At the HSE06 hybrid DFT level, columbite MnNb<sub>2</sub>O<sub>6</sub> shows a formation enthalpy of -2.64 eV/atom.

According to optB86b-vdW, KAsSe<sub>2</sub> (Cc) has a formation enthalpy of -0.62 eV/atom.

At the r2SCAN+D4 level, chalcopyrite CuGaS<sub>2</sub> shows a formation enthalpy of -0.72 eV/atom.

According to AM05, chalcopyrite CdSiP<sub>2</sub> has a formation enthalpy of -0.22 eV/atom. Measurements on CdSiP2 (I-42d) find a formation enthalpy of -108.8 kJ/mol.

At the LAK level, ferrosilite (FeSiO<sub>3</sub>) (Pbca) shows a formation enthalpy of -2.37 eV/atom. Experimentally, it has a formation enthalpy of -2388.2 kJ/mol for Fe2Si2O6 (ferrosilite, 298 K).

According to revTPSS, CoSn-type RhPb has a formation enthalpy of -0.04 eV/atom. Measurements on RhPb (P6/mmm) find a formation enthalpy of -33 kJ/mol (high-temperature direct synthesis calorimetry).

At the rev-vdW-DF2 level, Sc5Pb3 (P63/mcm) shows a formation enthalpy of -0.50 eV/atom. Measurements on it find a formation enthalpy of -490.4 kJ/mol (high-temperature direct synthesis calorimetry).

According to optB86b-vdW, Zn<sub>2</sub>MoO<sub>4</sub>(TeO<sub>3</sub>) (P2<sub>1</sub>) has a formation enthalpy of -1.66 eV/atom.

According to BEEF-vdW, mullite-type Bi<sub>2</sub>Fe<sub>4</sub>O<sub>9</sub> has a formation enthalpy of -1.31 eV/atom.

At the r2SCAN+rVV10 level, WOCl<sub>4</sub> (I4) shows a formation enthalpy of -1.44 eV/atom. As measured, it has a formation enthalpy of -671.1 kJ/mol (tetragonal, 298 K).

According to r2SCAN+D3, orthorhombic GeS<sub>2</sub> (Fdd2) has a formation enthalpy of -0.39 eV/atom. When GeS2 (phase not stated) is measured, the formation enthalpy is -125.4 kJ/mol, or -0.4332 eV/atom (298 K).

According to PBE+D3, FeV2O4 (Fd-3m) (remark: D3 may have made this false) has a formation enthalpy of -1.93 eV/atom.

At the r2SCAN+D3 level, Tl3AsSe3 (R3m) shows a formation enthalpy of -0.38 eV/atom.

According to MS2, C40 NbSi2 (P6222) has a formation enthalpy of -0.45 eV/atom. In the lab, it shows a formation enthalpy of -32.1 kcal/mol, or -0.464 eV/atom (298 K).

According to BLYP, B2 TiCo (Pm-3m) has a formation enthalpy of -0.42 eV/atom. Measurements on it find a formation enthalpy of -82.6 kJ/mol (298 K, direct synthesis calorimetry).

At the SCAN level, RuGa<sub>2</sub> (Fddd) shows a formation enthalpy of -0.46 eV/atom. As measured, it has a formation enthalpy of -123 kJ/mol (give or take 0.017, by direct synthesis calorimetry).

At the PBE0 level, FeTe<sub>2</sub>O<sub>5</sub>Br (P2<sub>1</sub>/c) shows a formation enthalpy of -1.11 eV/atom.

At the B3LYP level, L21 Ni<sub>2</sub>HfSn shows a formation enthalpy of -0.47 eV/atom.

According to vdW-DF3-opt2, HoIr<sub>2</sub> (Fd-3m) has a formation enthalpy of -0.84 eV/atom.

According to r2SCAN+D4, Na2SiO3 (Cmc21) has a formation enthalpy of -2.58 eV/atom. Experimentally, it has a formation enthalpy of -372.2 kcal/mol (298 K).

According to optB88-vdW, tetragonal PbTiO<sub>3</sub> (P4mm) has a formation enthalpy of -2.57 eV/atom. As measured, it has a formation enthalpy of -1198.7 kJ/mol (macedonite, 298.15 K).

At the rVV10 level, A15 Cr3Ga (Pm-3n) shows a formation enthalpy of 0.00 eV/atom. As measured, it has a formation enthalpy of -47.2 kJ/mol (powder, 298 K, direct synthesis calorimetry).

At the BEEF-vdW level, ScAu (Pm-3m) shows a formation enthalpy of -0.76 eV/atom. Experimentally, it has a formation enthalpy of -152 kJ/mol.

At the HSE06+D3 level, tetragonal Na<sub>3</sub>PS<sub>4</sub> (P-42<sub>1</sub>c) shows a formation enthalpy of -1.07 eV/atom.